Computed values

Calculations on Sc2YN3 in Cmcm with B3LYP yield a calculated band gap of 1.99 eV.
Calculations on an isolated sheet of PtS2 in P-3m1 (layer count 4) with GGA-PBE yield a calculated smallest direct gap of 0.984 eV.
Calculations on AlGaNP in P222_1 with PET-OMAD-S (machine-learned potential) yield a transverse speed of sound in a polycrystal of 4.035 km/s and an elastic Debye temperature of 541.2 K.
With r²SCAN, we obtain for Ga substituting for Ru in Sr2RuSnO6 in I4/m (1 in 4) (remark: doubtful) a density of states within about 0.4 eV of the Fermi level of 0.179 states/eV per atom and a spin polarisation near the Fermi level of -99.68 %.
With GGA-PBE, we obtain for a neutral P vacancy in KSbP2S7 in C2 (33-atom cell, from the pure elements) a formation energy of 1.94 eV.
With PET-OMAD-S (machine-learned potential), we obtain for a (11-20)-oriented TiSiC2 surface in P3m1 (6.5 Å thin film) a surface energy of 1.98 J/m².
Calculations on MgCa3O4 in Pm-3m with GGA-PBE yield a density of 3.299 g/cm³, a mean distance to the nearest neighbour of 2.358 Å, a lattice constant a of 4.717 Å, a mean distance from Ca to its 6 nearest neighbours of 2.358 Å and a mean distance from Mg to its 6 nearest neighbours of 2.358 Å.
With rSCAN, we obtain for SnCdAs2 in R-3m a density of states within about 0.2 eV of the Fermi level of 0.517 states/eV per atom and a mean Fermi velocity of 7.762 10⁵ m/s.
Calculations on an isolated sheet of GaInSSe in P6_3mc (layer number N = 1) with r²SCAN+D3(BJ) (remark: doubtful) yield an ionization energy of 6.11 eV.
With GGA-PBEsol, we obtain for PdNi in P-3m1 a density of states within about 0.4 eV of the Fermi level of 1.556 states/eV per atom, a spin polarisation near the Fermi level of -49.86 % and a largest spin moment on one atom of 0.807 μB.
Calculations on a neutral Cu vacancy in Al4CuRu in R-3m (vs. pure elements, 24 atoms/cell) with GGA-PBE yield a formation energy of 1.11 eV.
With GGA-PBEsol, we obtain for the (100) surface of Fe3PtNi2 in C2/m (11.5 Å film) a work function of 4.31 eV.
With PET-OMAD-S (machine-learned potential), we obtain for a (001)-oriented GaAu surface in Pnma (12.9 Å thin film) a surface energy of 0.96 J/m².
With WC, we obtain for a (010)-oriented ordered Sc0.6Al0.4N surface in Immm (6.6 Å thin film) an electron affinity of 2.94 eV.
Calculations on a (100)-oriented Rh2LaAs2 surface in P4/nmm (4.3 Å thin film) with WC yield a calculated band gap of 0.00 eV. Experiment gives bulk Rh2LaAs2 (tetragonal CaBe2Ge2-type, P4/nmm) a band gap of 0 eV (metallic, no gap).
Calculations on an isolated sheet of Sn2Ge2H (F-terminated in place of the outermost H) with GGA-PBEsol yield a mean distance to the nearest neighbour of 2.285 Å, a height between the outermost atoms of 14.96 Å and a distance from a replaced site to the nearest atom of the rest of the film of 1.922 Å.